Simulation summary

[rigid-ion Morse (force field)] Sr2ZrTiO6 (space group Amm2) (remark: doubtful): isotropic shear modulus μ (Hill approximation) = 101.5 GPa, E_Hill = 255.0 GPa, Poisson's ratio (Hill) = 0.257, v_L (polycrystal) = 7.783 km/s, shear sound speed (polycrystalline) = 4.452 km/s, Debye temperature (elastic) = 621.4 K
[PET-OMat-S (machine-learned potential)] Al5NP3As (space group Cm): isotropic shear modulus μ (Hill approximation) = 47.68 GPa, E_Hill = 120.8 GPa
[RPBE] rock-salt PbS: isotropic shear modulus μ (Hill approximation) = 28.16 GPa, E_Hill = 70.43 GPa, C11 = 108.1 GPa, C12 = 16.54 GPa, C44 = 20.11 GPa [measured: shear modulus 31.9 GPa (galena, 298 K, isotropic average), Young's modulus 70.2 GPa (300 K, from measured sound speeds, ultrasonic pulse-echo), C11 124 GPa (galena, 298 K), C12 29.8 GPa (cubic), C44 24.8 GPa (300 K)]
[PET-OMat-S (machine-learned potential)] monoclinic Ge13C3 (space group No. 8): isotropic shear modulus μ (Hill approximation) = 48.08 GPa, E_Hill = 118.2 GPa, Poisson's ratio (Hill) = 0.229, H_V (empirical estimate) = 7.261 GPa, v_L (polycrystal) = 5.069 km/s, shear sound speed (polycrystalline) = 3.004 km/s
[PW91] trigonal ordered Ga0.5Al0.5Sb (space group No. 156): isotropic shear modulus μ (Hill approximation) = 28.03 GPa, E_Hill = 70.07 GPa, C11 = 89.21 GPa, C12 = 29.74 GPa, C13 = 20.04 GPa, C33 = 102.5 GPa
[EAM (force field)] orthorhombic TaW2Mo intermetallic (space group No. 47): isotropic shear modulus μ (Hill approximation) = 121.5 GPa, E_Hill = 315.7 GPa, Poisson's ratio (Hill) = 0.299, v_L (polycrystal) = 5.081 km/s, shear sound speed (polycrystalline) = 2.718 km/s, Debye temperature (elastic) = 356.7 K
[CHGNet 0.3.0 (machine-learned potential)] cubic indium oxide In2O (space group No. 224): isotropic shear modulus μ (Hill approximation) = 2.23 GPa, E_Hill = 6.58 GPa, C11 = 46.70 GPa, C12 = 44.47 GPa, C44 = 3.53 GPa, Poisson's ratio (Hill) = 0.476
[PET-OMAD-S (machine-learned potential)] Ru (space group Fm-3m): isotropic shear modulus μ (Hill approximation) = 204.7 GPa, E_Hill = 508.0 GPa, C11 = 545.4 GPa, C12 = 217.6 GPa, C44 = 237.5 GPa, Poisson's ratio (Hill) = 0.241 [measured: Ru (P63/mmc): shear modulus 191.1 GPa (single crystal, Hill average of measured single-crystal constants); Ru (hcp, P63/mmc): Young's modulus 431.49 GPa, Poisson's ratio 0.251]
[PBE+U] Pb2CuO2Br (space group R-3m): isotropic shear modulus μ (Hill approximation) = 10.23 GPa, E_Hill = 28.98 GPa, C11 = 70.32 GPa, C12 = 45.69 GPa, C13 = 50.15 GPa
[PET-MAD-S 1.6 (machine-learned potential)] tetragonal ordered W0.5Mo0.5O3 (space group No. 123): isotropic shear modulus μ (Hill approximation) = 116.2 GPa, E_Hill = 296.3 GPa, C11 = 567.4 GPa, C12 = 45.90 GPa, C13 = 45.61 GPa, C33 = 564.1 GPa
[PBEsol] YLaSi2O7 (space group C2): isotropic shear modulus μ (Hill approximation) = 45.43 GPa, E_Hill = 121.9 GPa, Poisson's ratio (Hill) = 0.341, v_L (polycrystal) = 6.553 km/s, shear sound speed (polycrystalline) = 3.219 km/s
[MACE-MPA-0 (machine-learned potential)] cubic tin lead germanide SnPb3Ge4 (space group No. 215): isotropic shear modulus μ (Hill approximation) = 12.71 GPa, E_Hill = 33.68 GPa, C11 = 43.17 GPa, C12 = 26.61 GPa, C44 = 16.94 GPa, Poisson's ratio (Hill) = 0.325